First-principles data

According to DFT-r2SCAN, hexagonal Sc3Sn (No. 194) has a density of 4.618 g/cm³, a mean distance to the nearest neighbour of 3.140 Å, a lattice constant a of 6.421 Å, a lattice constant c of 5.107 Å and a mean distance from the Sc site to its 12 nearest neighbours of 3.186 Å.

At the MS-B86bl level, orthorhombic Al2NP (No. 31) (at 3 GPa) shows a theoretical band gap of 0.6 eV.

According to DFT-PBEsol, rhombohedral ordered Sn0.5Ge0.5S0.25Se0.75 (No. 160) (remark: doubtful: it relaxed to a cell whose proportions differ from the given one's by over 8%) has an elastic constant C44 of 12.71 GPa, a Poisson's ratio (Hill average) of 0.340, a longitudinal speed of sound in a polycrystal of 3.503 km/s, a transverse speed of sound in a polycrystal of 1.726 km/s and an elastic Debye temperature of 201.9 K.

According to DFT-r2SCAN, triclinic ZnYGaSe2STe (No. 1) (remark: doubtful: it relaxed to a cell whose proportions differ from the given one's by over 8%) has a transverse speed of sound in a polycrystal of 1.632 km/s and an elastic Debye temperature of 179.8 K.

According to BLYP, ilmenite-type MgGeO3 (No. 148) has an energy of formation of -2.2 eV/atom. Measurements on MgGeO3 (phase not stated) find a formation enthalpy of -1208.3 kJ/mol (298 K).

According to PET-OMat-S (machine-learned potential), tetragonal HfAu4 (No. 87) (-0.5% strain applied along the [001] axis) has a lowest optical phonon at the zone centre (negative if imaginary) of 68.47 cm⁻¹.

According to vdW-DF-cx, orthorhombic W2Nb (No. 65) (lattice fixed to that of W2Re) has a density of states within about 0.2 eV of the Fermi level of 0.428 states/eV per atom.

At the DFT-HSE06 level, TiMnRhGe (F-43m) shows a bulk modulus of 227 GPa.

At the M06-SX level, trigonal LaPtI (No. 164) (under biaxial strain of +1.5% in the (0001) plane) shows a theoretical smallest direct gap of 1.466 eV.

According to DFT-HSE06, hexagonal YSH (No. 187) has a theoretical band gap of 2.5 eV.

According to vdW-DF3-opt2, D022 Pd3In has a theoretical band gap of 0.0 eV.

At the rVV10 level, AsPTe3 (Cm) shows a shear modulus (Hill average) of 17.66 GPa, a Young's modulus (Hill average) of 43.95 GPa, a highest zone-centre vibration of the computed cell of 257.5 cm⁻¹, an energy of mixing from As2Te3 and P2Te3 in the C2/m structure of 5.305 meV/atom and a Poisson's ratio (Hill average) of 0.244.

At the DFT-HSE06 level, orthorhombic Ta4Nb2V (No. 65) shows an energy of formation of 0.0 eV/atom.

According to DFT-HSE06, MnS (I-4m2) has a volume of 22 Å³/atom. In experiments on MnS (F-43m), the volume is 21.95 Å³/atom (diffraction).

According to DFT-HSE06, V2CN (P-6m2) has a volume of 10 Å³/atom.

According to DFT-r2SCAN, Ga4Al3N7 (R3m) has a mean electron mass of 0.25 m_e.

According to DFT-PBEsol, hexagonal ScCuGe (No. 189) has a density of states within about 0.2 eV of the Fermi level of 0.172 states/eV per atom.

At the DFT-PBEsol level, tetragonal InPd5As (No. 123) shows a lowest optical phonon at the zone centre (negative if imaginary) of 90.29 cm⁻¹.

According to rev-vdW-DF2, rhombohedral Al3BSb4 (No. 160) has a density of states within about 0.2 eV of the Fermi level of 0.035 states/eV per atom.

At the PET-OMat-S (machine-learned potential) level, hexagonal AgAlS2 (No. 194) shows a volume of 20 Å³/atom. Experimentally, AgAlS2 (P3m1) has a volume of 18.14 Å³/atom (diffraction).

According to PET-MAD-S 1.6+D3(BJ) (machine-learned potential), trigonal ordered Ga0.5Al0.5Te0.125Se0.875 (No. 156) has a bulk modulus of 30 GPa.

According to rVV10, monoclinic ordered Sn0.5Ge0.5Se2 (No. 12) (remark: without LO-TO splitting) has a top optical phonon of 232 cm-1.

At the DFT-PBEsol level, monoclinic Na2LaBiS4 (No. 10) (remark: doubtful: two programs disagree under PBEsol) shows a hole mass (harmonic mean over directions) of 0.545 m_e.

At the DFT-PBEsol level, monoclinic ordered ZnSe0.75Te0.25 (No. 8) shows a hole mass (harmonic mean over directions) of 0.238 m_e, a shear modulus (Hill average) of 26.53 GPa, a Young's modulus (Hill average) of 69.35 GPa, a Poisson's ratio (Hill average) of 0.307 and a longitudinal speed of sound in a polycrystal of 4.170 km/s.